MACE-MPA-0 (machine-learned potential) run on tetragonal AlIn2As3 (I-4m2, no. 119), under uniaxial strain of -1% in the [110] direction finished: lowest optical phonon at the zone centre (negative if imaginary) = 55.83 cm⁻¹
PW91 run on hexagonal CrLaGe3 (P6_3/mmc, no. 194) finished: magnetic moment = 0.3 μB/atom [measured: saturation moment per atom 0.25 μB (hexagonal)]
r²SCAN run on rhombohedral ordered AlP0.5As0.25Sb0.25 (R3m, no. 160) finished: lowest optical phonon at the zone centre (negative if imaginary) = 54.51 cm⁻¹
GGA-PBE run on rhombohedral HgPbS2 (R-3m, no. 166) finished: density = 8.103 g/cm³, mean distance to the nearest neighbour = 2.858 Å, lattice constant a = 4.116 Å, lattice constant c = 19.77 Å, mean distance from the Hg site to its 6 nearest neighbours = 2.822 Å
GGA-PBEsol run on tetragonal InYN2 (P4/mmm, no. 123), cell parameters taken from YScN2 finished: mean distance to the nearest neighbour = 2.336 Å, mean distance from the In site to its 6 nearest neighbours = 2.341 Å
PET-OMat-S+D3(BJ) (machine-learned potential) run on hexagonal ordered AlSe0.5S0.5 (P-6m2, no. 187), (0001) plane strained biaxially by +1.6%, remaining dimensions unchanged (remark: without LO-TO splitting) finished: highest zone-center phonon = 463 cm-1
r²SCAN run on tetragonal AlAg2Li (P4/mmm, no. 123), 67% unlike-species pairs, P4/mmm ordering finished: calculated band gap = 0.0 eV
LDA run on cubic rubidium tribromoplumbate (RbPbBr3) (Pm-3m, no. 221), at 2 gigapascals finished: lattice constant a = 5.621 Å, density = 4.978 g/cm³, mean distance to the nearest neighbour = 3.043 Å, mean distance from the Br site to its 2 nearest neighbours = 2.811 Å
r²SCAN run on γ-TaNO, (001)-plane biaxial strain: -0.8% finished: volume = 13 Å³/atom [measured: unstrained TaNO (C2/m): volume 13.51 Å³/atom (diffraction)]
PBE+rVV10L run on trigonal ordered InSe0.625S0.375 (P3m1, no. 156) finished: calculated band gap = 0.4 eV
HSEsol run on monoclinic Al2InSc3N6 (Cm, no. 8), (001)-plane biaxial strain: -0.75% finished: calculated band gap = 2.3 eV
LDA run on WTaSe3Te (P3m1), -1.6% uniaxial strain along [11-20] finished: density of states within about 0.2 eV of the Fermi level = 0.674 states/eV per atom, energy relative to the unstrained cell = 2.329 meV/atom, uniaxial stress, positive in tension = -1.722 GPa